{"compound": "PbBi2S4", "space_group": "Pnma", "method": "r2SCANh", "remark": "it relaxed far from the starting structure", "calculated least direct gap [eV]": 1.87}
{"compound": "alpha-potassium lutetium tungstate", "method": "rVV10", "calculated least direct gap [eV]": 3.43}
{"compound": "ThOTe", "space_group": "P4/nmm", "method": "PBE0", "remark": "it relaxed far from the starting structure", "calculated least direct gap [eV]": 2.05, "experimental value": "optical gap 1.45 eV (at an unstated temperature, by optical absorption, on a single crystal)"}
{"compound": "TlHgCl3", "space_group": "Pnma", "method": "HSEsol", "calculated least direct gap [eV]": 3.75, "experimental value": "band gap 2.74 eV (single crystal, 292 K, optical absorption edge)"}
{"compound": "La3CuGeSe7", "space_group": "P6_3, no. 173", "system": "geometry: r2SCAN-rVV10", "method": "B3LYP", "calculated least direct gap [eV]": 2.58, "experimental value": "band gap 2.0 eV (hexagonal, approximate value)"}
{"compound": "Li2In2SiS6", "space_group": "Cc", "system": "on the r2SCAN structure", "method": "r2SCANh", "calculated least direct gap [eV]": 3.27, "experimental value": "band gap 3.61 eV (powder)"}
{"compound": "SbF3", "space_group": "Ama2", "method": "B3LYP", "calculated least direct gap [eV]": 6.50}
{"compound": "SrCd2Sb2", "space_group": "P-3m1, no. 164", "method": "revPBE+D3", "calculated least direct gap [eV]": 0.25}
{"compound": "defect chalcopyrite mercury gallium selenide", "method": "optB88-vdW", "calculated least direct gap [eV]": 0.78, "experimental value": "smallest direct gap 1.95 eV (thiogallate, 300 K, optical)"}
{"compound": "strontium hexaboride (SrB6)", "space_group": "Pm-3m, no. 221", "system": "HSE06-optimized structure", "method": "QSGW with the vertex", "calculated least direct gap [eV]": 0.85, "experimental value": "band gap 1.0 eV (cubic hexaboride (CaB6 type), 20 K, ARPES)"}
{"compound": "NbBr5", "space_group": "P-1", "method": "DFT-LDA", "calculated least direct gap [eV]": 1.48}
{"compound": "monoclinic strontium aluminate", "system": "structure from r2SCAN relaxation", "method": "G0W0@r2SCAN, plus r2SCAN's shift by spin-orbit coupling", "calculated least direct gap [eV]": 7.41, "experimental value": "optical gap 6.5 eV (onset of fundamental absorption in VUV spectra)"}